Computed values

LAK predicts that zinc-blende GaSb [F-43m] (+1.5% biaxial strain in the (110) plane) has a cell volume per atom of 31 A^3/atom. PBEsol predicts that the rubidium silver chloride RbAg3Cl4 [Pm-3m] has a mean electronic dielectric constant ε_∞ of 4.557, a zero-frequency electronic refractive index (directional average) of 2.135 and an optical anisotropy Δn (n_e − n_o) of 0.000. As measured, IrW (Pmma) has a volume of 14.78 Å³/atom (diffraction). r2SCAN predicts that B19 IrW has a cell volume per atom of 15 A^3/atom. Experiment gives unstrained Zr (hcp, P63/mmc) a resistivity of 40 μΩ cm (293 K). PBEsol gives hexagonal close-packed Zr (+2% biaxial strain in the (0001) plane) (remark: doubtful) an ab-plane electron-phonon resistivity at room temperature of 56.15 μΩ cm. PBE gives B2 CoGa [Pm-3m] a density of states within about 0.2 eV of the Fermi energy of 0.631 states/eV per atom, a Fermi velocity averaged over the Fermi surface of 2.651 10⁵ m/s, a Hill shear modulus of 66.17 GPa, a VRH-averaged elastic modulus E of 176.6 GPa, an elastic constant C11 of 220.3 GPa and an elastic constant C12 of 155.9 GPa. rev-vdW-DF2 gives the tantalum indium carbide Ta3InC [Pm-3m] a Poisson's ratio (Hill) of 0.494, a v_L (polycrystal) of 3.881 km s⁻¹, an isotropic aggregate V_S of 0.435 km s⁻¹ and a Debye temperature derived from elastic moduli of 58.47 K. PBEsol gives C54 Si2Ti [Fddd] (+2% biaxial strain in the (001) plane) a distance from silicon to the furthest atom in its first coordination sphere of 2.819 Å and a relative change in the (001) interplanar spacing of -0.464 %. PBE0@PBE predicts that Be2SeS [P-4m2] has a computed band gap of 4.0 eV.